ordered AlP<sub>0.5</sub>As<sub>0.5</sub> [R3m], (11-20) facet, thickness t = 9.9 Å by DFT (PBE) → ionization potential 5.47 eV
Cu<sub>3</sub>Co [C2/c] by MACE-MPA-0 (machine-learned potential) → shear modulus (Hill average) 56.86 GPa, Young's modulus (Hill average) 150.3 GPa
In3P2As [I-4m2], Sb substituting for As, 1 in 5 by DFT (PBEsol) → substitution energy 0.48 eV
MoSeTe [P-3m1], freestanding sheet, 4 ML by DFT-LDA → electron affinity 4.00 eV
cesium hexafluorobismuthate [R-3], (11-20) facet, thickness t = 12.0 Å by HSE06@PBE → theoretical smallest direct gap 5.399 eV
Al<sub>3</sub>Ag [C2/m], (0 1 0) facet, thickness t = 7.4 Å by DFT (PBE) → density of states within about 0.2 eV of the Fermi level 0.419 states/eV per atom
Y2AlSc4N7 [C2/m] by TPSS → theoretical band gap 0.23 eV
V<sub>3</sub>TiO<sub>8</sub> [C2/m] by BLYP → density of states within about 0.4 eV of the Fermi level 0.489 states/eV per atom, spin polarisation near the Fermi level 87.29 %, largest spin moment on one atom 0.976 μB
ordered In<sub>0.5</sub>Al<sub>0.5</sub>N, (11-20)-cut slab, ~8 Å thick, indexed on the ordered crystal's axes, outermost In replaced by Y by DFT (PBEsol) → ionization potential 3.68 eV
C49-titanium disilicide, (0 0 1) facet, thickness t = 3.6 Å by DFT (r2SCAN) (remark: doubtful) → density of states within about 0.2 eV of the Fermi level 0.614 states/eV per atom
K4ZnPAs(11-20) slab [R3m], 8.5 Å thin film by PW91 → ionization potential 2.38 eV
ordered Mg<sub>0.5</sub>Zn<sub>0.5</sub>O [Pmn2<sub>1</sub>] by HSEsol → theoretical band gap 3.38 eV [measured: Mg0.5Zn0.5O (alloy, P63mc): band gap = 4.5 eV (film)]
manganese phosphide [Pnma], (1 0 0) facet, thickness t = 5.1 Å by DFT (PBE) → net moment 1.16 μB per atom
ordered Si<sub>2</sub>Ge<sub>0.5</sub>Sn<sub>0.5</sub>C [Pm] by DFT (PBEsol) → mean distance from Ge to its 4 nearest neighbours 2.269 Å, mean distance from C to its 4 nearest neighbours 2.003 Å
BiNbLi<sub>2</sub>O<sub>6</sub> [R-3], (11-20) facet, thickness t = 5.2 Å by DFT (PBEsol) → mean distance to the nearest neighbour 1.940 Å, distance between the film's outermost nuclei 4.720 Å, shortest distance between two atoms 1.762 Å
Zn<sub>3</sub>Be<sub>3</sub>S<sub>4</sub>Se<sub>2</sub> [Cm], (0 1 0) facet, thickness t = 16.8 Å by HSE06@PBE → electron affinity 3.05 eV
Zr<sub>2</sub>PbBaO<sub>6</sub> [Amm2], neutral native Pb interstitial (Pb<sub>i</sub>), 30-atom cell, chemical potentials of the pure elements by DFT (r2SCAN) (remark: doubtful: it includes the strain energy of another functional's geometry) → defect formation energy 6.04 eV
NiPtSi [I-4m2], (1 0 0) facet, thickness t = 9.7 Å by DFT (r2SCAN) → theoretical band gap 0.00 eV [measured: bulk NiPtSi (P-62m): band gap = 0 eV (metallic, no gap)]
ordered InP<sub>0.5</sub>Sb<sub>0.5</sub> [R3m], (11-20) facet, thickness t = 8.8 Å by PBE+D3 → ionization potential 4.84 eV
ordered W<sub>0.5</sub>Mo<sub>0.5</sub>SeTe [P-6m2] by rev-vdW-DF2 → theoretical widest gap near the Fermi level 0.456 eV, theoretical gap between filled and empty levels 0.456 eV
Al3PAs2 [P3m1], (11-20) surface, 4.0 Å film by vdW-DF-cx → ionization potential 5.65 eV
Al<sub>2</sub>GaAs<sub>3</sub> [P3m1] by DFT (r2SCAN) → lattice constant a 4.012 Å, lattice constant c 9.823 Å
Ga2SeS [P3m1], sheet, 2 layers by GLLB-SC → mean electron mass 0.47 electron masses
rock-salt barium oxide [Fm-3m] by DFT (r2SCAN) → lattice constant a 5.544 Å, density 5.977 g/cm³, mean distance to the nearest neighbour 2.772 Å, shortest distance between two atoms 2.772 Å [measured: a = 5.542 Å (NaCl type), density = 5.992 g/cm³]
ordered Ge<sub>0.25</sub>Si<sub>0.75</sub> [Pmc2<sub>1</sub>], (0 1 0) facet, H-terminated 20.1 Å slab by SCAN (remark: doubtful: it includes the strain energy of another functional's geometry) → surface energy relative to the bulk and H2 molecules 0.225 J/m²
chalcopyrite ZnGeP2 [I-42d] by DFT-LDA → lattice constant a 5.375 Å, lattice constant c 10.64 Å, density 4.322 g/cm³, mean distance to the nearest neighbour 2.318 Å, mean distance from Ge to its 4 nearest neighbours 2.322 Å [measured: a = 5.46, c = 10.71 Å (chalcopyrite, 298 K), density = 4.175 g/cm³ (chalcopyrite)]
HfSSe [P3m1], freestanding sheet, 2 ML by DFT-LDA → ionization potential 5.86 eV
ordered Hf<sub>0.25</sub>Zr<sub>0.75</sub>O<sub>2</sub> [I-42m], neutral native Zr interstitial (Zr<sub>i</sub>), 24-atom cell, chemical potentials of the pure elements by DFT (PBE) (remark: doubtful) → defect formation energy 3.07 eV
ordered W<sub>0.25</sub>Mo<sub>0.75</sub> [R-3m], neutral Mo-on-W antisite defect (MoW), 32-atom supercell by DFT (PBEsol) → density of states within about 0.4 eV of the Fermi level 0.609 states/eV per atom
Ge<sub>2</sub>SbAuTe<sub>5</sub> [P3m1], (11-20) facet, thickness t = 8.5 Å by DFT (PBEsol) → surface energy 0.37 J/m²
beta-silicon nitride [P6<sub>3</sub>/m], (0001) facet, thickness t = 5.8 Å by DFT-LDA → ionization potential 6.36 eV
ordered Cd<sub>0.25</sub>Mg<sub>0.75</sub>Se<sub>0.25</sub>S<sub>0.75</sub> [Pmm2] by DFT (PBEsol) → volume 23.9 Å³ per atom